formula  space group  theory  average volume per atom [Å^3/atom]  expt.
Mg₂NiH₆  Fm3̄m, #225  DFT (r2SCAN)  7.1  -
tetragonal lanthanum oxychloride  -  DFT (PBE)  19.9  volume = 19.47 Å³/atom (293 K, diffraction)